Crystal & Symmetry & Functional & Remark & Result & measured \\
\hline
hexagonal LaBr$_3$ & - & PET-MAD (a learned potential that was trained on r²SCAN), at its own relaxed structure and not DFT's & - & formation energy -2.3 eV/atom & formation enthalpy = -904.3 kJ/mol (298.15 K, quoted from Cordfunke and Konings' critical assessment) \\
rock-salt EuSe & Fm$\bar{3}$m & r²SCAN+rVV10 & - & isotropic shear modulus 35.6 GPa; isotropic Young's modulus 86.2 GPa; isotropic Poisson's ratio 0.210; elastic constant C11 132 GPa; elastic constant C12 8.3 GPa; elastic constant C13 8.3 GPa & C11 = 116 GPa (cubic, 77 K), C12 = 12 GPa (cubic, 77 K) \\
CuMnO2 & C2/m & r²SCAN0 & - & spin moment of Mn 3.36 μB & ordered moment = 3.03 μB (for Mn, 4 K, neutron powder diffraction) \\
Ba$_2$SmInTe$_5$ & Cmc2$_1$ & PBE+D3 & - & volume 36 Å³/atom & volume = 35.76 Å³/atom (153 K, diffraction) \\
CuCrO$_2$ & R$\bar{3}$m & vdW-DF2 & - & bulk modulus 139 GPa & bulk modulus = 156 GPa (3-layer polytype, powder, synchrotron XRD in diamond anvil cell) \\
GdScS$_3$ & Pnma & B3LYP & - & calculated least direct gap 3.30 eV & band gap = 2.1 eV (optical band gap) \\
RbPSe$_6$ & Pca2$_1$ & PBEsol & - & formation energy -0.3 eV/atom & - \\
antifluorite Na2S & Fm-3m & optB88-vdW & - & formation energy -1.2 eV/atom & formation enthalpy = -372 kJ/mol, or -1.29 eV/atom (cubic, 298 K) \\
L10 TiRh & - & revPBE+D3 & - & lattice constant a 2.905 Å; lattice constant c 3.356 Å & a = 2.95, c = 3.36 Å (tetragonally distorted CsCl type) \\
CuSO4·5H2O & P-1 & B3LYP & - & calculated least direct gap 4.09 eV & - \\
K$_4$Nb$_6$O$_{17}$ & Pna2$_1$ & PBEsol, harmonic, on the crystal relaxed again in that & without LO-TO splitting & highest zone-center phonon frequency 902 cm-1 & - \\
GaSb & - & optB86b-vdW & - & isotropic shear modulus 29.3 GPa; isotropic Young's modulus 72.9 GPa; isotropic Poisson's ratio 0.245; elastic constant C11 74.8 GPa; elastic constant C12 34.1 GPa; elastic constant C13 34.1 GPa & shear modulus = 34.2 GPa (isotropic average of measured elastic constants), Young's modulus = 76 GPa (cubic, 298 K), Poisson's ratio = 0.248 (isotropic average of measured elastic constants), C11 = 88.5 GPa (ZnS type, single crystal, adiabatic), C12 = 41.43 GPa (zinc blende) \\
PdTe2 & P-3m1 & vdW-DF-cx & - & volume 24 Å³/atom & volume = 23.90 Å³/atom (113 K, diffraction) \\
GdB$_6$ & Pm$\bar{3}$m & r²SCAN+D3 & - & formation energy -0.5 eV/atom & - \\
Bi2CdS4 & C2/m & OFR2 & - & formation energy -0.5 eV/atom & - \\
BIBO (BiB$_3$O$_6$) & - & r2SCAN & - & lattice constant a 7.090 Å; lattice constant b 5.077 Å; lattice constant c 6.545 Å; cell angle β 105.25 degrees & a = 7.12, b = 4.995, c = 6.508 Å (four-circle X-ray diffraction, on the paper's own axes) \\